Simulation summary

Task: estimate the MACE-MPA-0+D3(BJ) (machine-learned potential) result for monoclinic fergusonite lutetium orthoniobate (-2% strain applied along the [010] axis).
Answer: cell volume per atom 12 Å³/atom

Task: estimate the PBEsol result for Y6UO12 in R-3.
Answer: cell volume per atom 14 Å³/atom

Task: estimate the rev-vdW-DF2 result for BiSF in P3m1.
Answer: cell volume per atom 20 Å³/atom

Task: estimate the MACE-MPA-0 (machine-learned potential) result for Hf3Ta2WN6 in P3m1.
Answer: cell volume per atom 11 Å³/atom

Q: What does r²SCAN give for ZnPb5Se6 in C2/m (+2% strain applied along the [001] axis)?
A: The cell volume per atom is 28 Å³/atom.

Q: What does PBEsol give for Bi2Se3O10 in C2/c?
A: The cell volume per atom is 15 Å³/atom.
As measured, Bi2Se3O10 (C2/c) has a volume of 14.59 Å³/atom (173 K, diffraction).

Task: estimate the r²SCAN result for SnHfBa2S6 in Pmn2_1.
Answer: cell volume per atom 26 Å³/atom

Task: estimate the rigid-ion Morse (force field) result for orthorhombic barium metasilicate (at 1.5 GPa).
Answer: cell volume per atom 16 Å³/atom

Q: What does PET-MAD-S 1.6+D3(BJ) (machine-learned potential) give for SnZnCl6 in P3?
A: The cell volume per atom is 23 Å³/atom.

Q: What does MACE-MPA-0 (machine-learned potential) give for Pb2Hg2SeTe3 in Cm?
A: The cell volume per atom is 36 Å³/atom.

Task: estimate the r²SCAN result for PtCo2Nb in P4/mmm.
Answer: cell volume per atom 13 Å³/atom

Task: estimate the optB88-vdW result for PbRhTiLi in F-43m.
Answer: cell volume per atom 17 Å³/atom